C5H4ClGeNOS (P21/c): theory against experiment

### Volume
| source | value | notes |
|---|---|---|
| r2SCAN+rVV10 | 13.23 Å³/atom | calculated |
| experiment | 13.65 Å³/atom | 100 K, diffraction |